First-principles data

1. Cu7S3Cl4 in R3, rhombohedral, (10-10) facet: r2SCAN meta-GGA E_surf 0.30 J m-2
2. In4ZnMgGe2N8 in Pc, monoclinic: r2SCANh magnetic moment 0.00 μB per atom
3. CrV in Fd-3m, cubic: r2SCAN meta-GGA formation energy 0.08 eV atom⁻¹
4. Mn3Bi in Cmcm: r2SCAN meta-GGA D_calc 8.09 g cm⁻³, E_hull (compound itself excluded from the hull) 35 meV atom⁻¹, E_coh per atom 2.98 eV atom⁻¹, total density of states (TDOS) at EF 0.59 per eV per atom
5. Bi2Y3Ca3Te4 in P-3m1, trigonal: rev-vdW-DF2 magnetic moment 0.00 μB per atom
6. SrHg3Ti4O12 in R-3, (10-10) surface: r2SCAN meta-GGA E_surf 1.05 J m-2
7. NiCs2Se16 in P42_12, tetragonal: r2SCAN+rVV10 formation energy -0.30 eV atom⁻¹
8. NdCrOS2 in C2/m: r2SCAN meta-GGA cell volume per atom 16.9 Å³/atom; vs observed: volume = 16.55 Å³/atom (diffraction)